Computed values

At the PBE level, ZrHf<sub>3</sub>O<sub>8</sub> (I-42m, #121) (ε<sub>biax</sub> = -1% in the (001) plane) shows a CBM effective mass of 0.92 m_0.
According to PBEsol, BAlN<sub>2</sub> (P-4m2, #115) has a CBM effective mass of 0.43 m_0.
According to r2SCAN+rVV10, zinc-blende cadmium(II) selenide (F-43m, #216) ((001) in-plane biaxial strain of +2%, no out-of-plane cell relaxation) has a CBM effective mass of 0.08 m_0. As measured, CdSe (F-43m) has an electron mass of 0.119 m_e (film, doped, 10.5 nm, 4.2 K, cyclotron resonance).
According to r2SCAN, marcasite-type RuAs2 (Pnnm) has a CBM effective mass of 0.76 m_0.
At the PBEsol level, tantalum(V) oxide (Ta<sub>2</sub>O<sub>5</sub>) (Pmmn, #59) shows a CBM effective mass of 0.41 m_0.
According to PBE, copper(I) aluminate (CuAlO<sub>2</sub>) (R-3m, #166) (at the lattice parameters of CuCrO<sub>2</sub>) has a CBM effective mass of 0.61 m_0.
According to LDA, 8H-zinc(II) sulfide (P6<sub>3</sub>mc, #186) (ε<sub>biax</sub> = -0.5% in the (10-10) plane) has a CBM effective mass of 0.15 m_0. In the lab, unstrained ZnS (hexagonal (C6v)) shows an electron mass of 0.28 m_e (single crystal).
At the r2SCAN level, an ultrathin sheet of Ge<sub>2</sub>PBr (in-plane ε<sub>xx</sub> = ε<sub>yy</sub> = +1%) shows a CBM effective mass of 0.19 m_0.